DFT results

DFT-PBEsol run on orthorhombic perovskite TiBaO₃ (remark: without LO-TO splitting) finished: highest-frequency Γ mode without LO–TO splitting = 514 1/cm [experiment: highest zone-centre phonon = 532 cm⁻¹ (Raman scattering)]
DFT (LDA) run on MoWTe₄ in Pmma, no. 51 (remark: doubtful) finished: effective mass of electrons = 0.48 mₑ